Crystal; Space group; System; Functional; Result; experiment
Cs4BiNbBr12; R-3m; -; PET-OMat-S (machine-learned potential); "modulus of rigidity (Hill average) 2.64 GPa; modulus of elasticity (Hill average) 6.62 GPa; C11 9.85 GPa; C12 3.82 GPa; C13 1.97 GPa; C33 6.54 GPa"; -
Li4Zn2PbSn; R-3m; -; PBE; enthalpy of formation -0.2 eV/atom; -
CaSrHf2O6; P4/mmm; at 3 GPa; BLYP; me* 0.49 m₀; -
scandium aluminate; R32; +1.5% biaxial strain parallel to (10-10); LDA; atomic volume 10 Å³/atom; unstrained ScAlO3 (Pnma): volume = 9.30 Å³/atom (293 K, diffraction)